First-principles data

compound, symmetry, system, theory, remark, result, experimental value
Ta2TiSi3C6, "P3m1, trigonal", shear strain of +3.6% between the [0001] and [11-20] directions, PBEsol+DMFT, -, theoretical bandgap energy 0.00 eV, -
CdHg3Bi4As4, "P3m1, trigonal", -, MACE-MPA-0 (machine-learned potential), doubtful: it relaxed to a cell whose proportions differ from the given one's by over 8%, bulk modulus B_0 18 GPa, -
monoclinic wolframite-type CuWO4, "P2/c, monoclinic", -, PBEsol, not the ground state, largest local magnetic moment (spin contribution) 0.617 μB, CuWO4 (P-1): ordered moment = 0.67 μB (for Cu)
LaZrCu2Sb2, P-3m1, -, PBEsol, -, "bulk resistivity × MFP, c direction 21.40 10⁻¹⁶ Ω m²; VRH Poisson's ratio 0.266; v_L (polycrystal) 4.676 km/s; polycrystalline transverse sound velocity 2.640 km/s; Θ_D (elastic) 316.4 K", -
CuAu-ordered AgInSe2, P-4m2, -, PBEsol, -, single-crystal elastic constant C44 20.11 GPa; VRH Poisson's ratio 0.380; v_L (polycrystal) 3.563 km/s; polycrystalline transverse sound velocity 1.570 km/s; Θ_D (elastic) 175.3 K, "AgInSe2 (chalcopyrite, I-42d): Debye temperature = 138 K (single crystal); AgInSe2 (tetragonal chalcopyrite, I-42d): longitudinal speed of sound = 3.296 km/s (ceramic, ultrasonic resonance interference), transverse speed of sound = 1.515 km/s (ceramic, ultrasonic resonance interference)"
Sr2ScRuO6, Fm-3m, on the lattice of Ba2ScRuO6, mBEEF, -, largest local magnetic moment (spin contribution) 2.056 μB, "unstrained Sr2ScRuO6 (P21/c): ordered moment = 1.97 μB (for Ru, 3 K, neutron powder diffraction)"
Li7TaO6, "R3, rhombohedral", -1.2% uniaxial strain parallel to [0001], HSE06, -, theoretical bandgap energy 6.09 eV, -
WCuAl4, "I4/mmm, tetragonal", -, LDA, -, minimum optical phonon frequency ω_min at the Γ point (imaginary modes negative) 57.53 cm⁻¹, -
NbTiMo4, "Cmm2, orthorhombic", -, PET-OMAD-S (machine-learned potential), -, polycrystalline shear modulus in the Voigt-Reuss-Hill approximation 64.03 GPa; aggregate Young's modulus Y (VRH) 174.2 GPa; VRH Poisson's ratio 0.360; v_L (polycrystal) 5.619 km/s; polycrystalline transverse sound velocity 2.628 km/s; Θ_D (elastic) 352.1 K, -
Mg2SeS3, "Pm, monoclinic", -, r2SCAN, -, highest zone-center phonon frequency of the computed cell 489.8 cm⁻¹; ΔH_mix relative to MgSe2 (R-3m) and MgS2 (R-3m) 14.79 meV atom⁻¹, -
Cs2AgCl7, "I4/mmm, tetragonal", +0.8% uniaxial strain parallel to [001], MACE-MPA-0 (machine-learned potential), -, mean atomic volume 34.4 Å^3/atom, -
LiO, "C2/m, monoclinic", P = 6 GPa, r2SCAN, -, mean atomic volume 8.2 Å^3/atom, LiO (P63/mmc) at ambient pressure: volume = 8.37 Å³/atom (diffraction)
Cu2ZnSnSeTe3, "Cm, monoclinic", -, HSE06, -, minimum optical phonon frequency ω_min at the Γ point (imaginary modes negative) 53.26 cm⁻¹, -
Mg4CdZnO6, "C2/m, monoclinic", -, SevenNet-0+D3(BJ) (machine-learned potential), -, mean atomic volume 10.1 Å^3/atom, -
Zr2Co2FeNi, "C2/m, monoclinic", -, PBEsol, -, mean atomic volume 13.4 Å^3/atom, -
Ba2Sr2AsSbBr2, "P2/m, monoclinic", -, r²SCAN+D4, -, conduction-band effective mass 0.44 mₑ, -
LaHfP2, "R-3m, rhombohedral", -, HSE06, -, "near-Fermi-level density of states (DOS, window half-width ≈ 0.2 eV) 0.309 states/eV per atom; avg. Fermi velocity v_F 7.701 10⁵ m/s", -
Ca2YAgSe4, "P2/m, monoclinic", -, HSE06, -, mean atomic volume 25.2 Å^3/atom, -
Al4ZrTiO10, "Amm2, orthorhombic", -, HSE06, -, crystal density 3.985 g cm⁻³; mean nearest-neighbour distance 1.862 Å; lattice parameter a 9.982 Å; cell length b 3.603 Å; lattice constant c 9.432 Å; ⟨d⟩ from the Zr site to its 6 NNs 2.085 Å, -
Sc2VMoGa2, "P-4m2, tetragonal", -, LDA, -, "near-Fermi-level density of states (DOS, window half-width ≈ 0.2 eV) 1.058 states/eV per atom", -
Lu5In, "P4/mmm, tetragonal", same cell size and shape as Y5In, PBEsol, -, minimum optical phonon frequency ω_min at the Γ point (imaginary modes negative) 42.12 cm⁻¹, -
CuAu-ordered CuInS2, P-4m2, -, HSE06, -, theoretical bandgap energy 1.16 eV, CuInS2 (I-42d): band gap = 1.5 eV (optical absorption and thermoreflectance)
Ga3AlAs2Sb2, "Pmm2, orthorhombic", "+1.6% biaxial strain in (100), no Poisson relaxation", HSE06, -, mean nearest-neighbour distance 2.557 Å; shortest Al nearest-neighbour distance 2.518 Å; largest Al–ligand distance in the first coordination shell 2.663 Å, -
Pb5Ge2Si3, "Imm2, orthorhombic", -, HSE06, doubtful: it includes the strain energy of another functional's geometry, E_f 0.34 eV/atom, -